Calculated properties

DFT (PBE) run on rhombohedral thallium bismuth telluride (R-3m, rhombohedral), (11-20)-oriented surface, film thickness 11.2 Å (remark: doubtful) finished: work function = 4.2 eV
LAK run on orthorhombic AlMgB4 (Immm, orthorhombic) finished: density of states within about 0.4 eV of the Fermi level = 0.121 states/eV per atom
PBE0 run on orthorhombic InScYN3 (Imm2, orthorhombic), (100)-oriented surface, film thickness 10.0 Å finished: theoretical band gap = 1.5 eV
DFT-LDA run on ilmenite-type magnesium metagermanate, (11-20)-oriented surface, film thickness 9.9 Å (remark: doubtful: it includes the strain energy of another functional's geometry) finished: surface energy = 1.8 J/m2
SCAN run on orthorhombic Li2NaRbO2 (Pmn21, orthorhombic), (100)-oriented surface, film thickness 3.4 Å (remark: doubtful: it includes the strain energy of another functional's geometry) finished: surface energy = 0.5 J/m2
r2SCAN meta-GGA run on orthorhombic GaB5As6 (Pmm2, orthorhombic) finished: lattice constant a = 3.471 Å, lattice constant b = 10.51 Å, lattice constant c = 4.941 Å
DFT (PBEsol) run on BeFeNiSi (F-43m), (110) surface, 7.6 Å film (remark: doubtful) finished: surface energy = 2.4 J/m2
DFT (PBE) run on monoclinic V2Nb4C3 (C2/m, monoclinic), W_V center, x_W = 12.5% finished: density of states within about 0.4 eV of the Fermi level = 0.564 states/eV per atom
DFT (PBEsol) run on lautite (CuAsS), V_As⁰ center, 24-atom supercell finished: mean outward shift of the defect site's first shell of neighbours = -0.038 Å, largest shift of a host atom = 0.487 Å
DFT (PBE) run on orthorhombic SnSi3Ge4 (Amm2, orthorhombic), Bi_Ge center (next to 4 Si), biaxial ε_∥ = -2.4% in (010) ({110} in cubic indices), 6.25% Bi finished: lattice constant a = 3.969 Å, lattice constant b = 8.414 Å, lattice constant c = 11.26 Å, mean distance from the doped site to its 4 nearest neighbours = 2.723 Å, change in volume per atom = 2.187 %
DFT (PBE) run on Na (Pm-3n), (001) surface, 14.1 Å film (remark: doubtful) finished: mean distance to the nearest neighbour = 3.424 Å, shortest distance between two atoms = 3.307 Å
DFT (PBE) run on Ga2NP (P3m1), (11-20) surface, 7.1 Å film finished: mean distance to the nearest neighbour = 2.020 Å, distance between the film's outermost nuclei = 6.403 Å, shortest distance between two atoms = 1.873 Å
DFT (PBEsol) run on hexagonal NbTaN2 (P-6, hexagonal), C_N center, 1 out of 18 finished: lattice constant a = 5.190 Å, lattice constant c = 5.796 Å, mean distance from the doped site to its 5 nearest neighbours = 2.135 Å, change in volume per atom = 0.255 %
HSE06@PBE run on alpha-quartz silica, (0001)-oriented surface, film thickness 5.5 Å finished: ionization energy = 9.6 eV; vs observed: SiO2 (amorphous): ionisation energy = 9.4 eV
DFT-LDA run on tetragonal TlCuSe2 (I-42d, tetragonal), (110)-oriented surface, film thickness 4.1 Å finished: electron affinity = 4.7 eV
DFT (PBE) run on monoclinic CrLi2O3 (Cc, monoclinic), (010)-oriented surface, film thickness 8.4 Å finished: net moment = 0.3 μB/atom
r2SCAN meta-GGA run on trigonal WSiC2 (P3m1, trigonal), Sc_W center (site 1 of 3), x_Sc = 16.7% finished: lattice constant a = 3.130 Å, lattice constant c = 16.64 Å, mean distance from the doped site to its 4 nearest neighbours = 2.143 Å, change in volume per atom = 1.992 %
PET-OMat-S+D3(BJ) (machine-learned potential) run on triclinic Cd3Br4Cl2 (P-1, triclinic), isolated sheet, 1-layer slab finished: energy of formation = -1.1 eV/atom
rSCAN run on α-GeSe (Pnma), sheet, 2 layers finished: ionization energy = 4.7 eV; vs observed: GeSe (orthorhombic layered, Pnma): ionisation energy = 5.48 eV (XPS)
PET-OMat-S (machine-learned potential) run on rhombohedral CrCdSe2 (R3m, rhombohedral), (11-20)-oriented surface, film thickness 4.2 Å finished: surface energy = 0.2 J/m2
DFT-LDA run on monoclinic Mo3S5Se (Cm, monoclinic), isolated sheet, 1-layer slab (remark: doubtful) finished: ionization energy = 6.1 eV
PBE+D3(BJ) run on orthorhombic zinc silicon nitride (Pna21, orthorhombic), (100)-oriented surface, film thickness 13.2 Å finished: ionization energy = 5.3 eV
TPSS run on orthorhombic GeSi5 (Imm2, orthorhombic), Ge_i⁰ center, 30-atom supercell, Ge-rich conditions (remark: doubtful: it includes the strain energy of another functional's geometry) finished: defect formation energy = 3.9 eV
PBEsol+D3(BJ) run on monoclinic HgCd3Te3S (Cm, monoclinic) (remark: doubtful: the gap is so narrow that the bands may be crossed or inverted) finished: theoretical band gap = 0.0 eV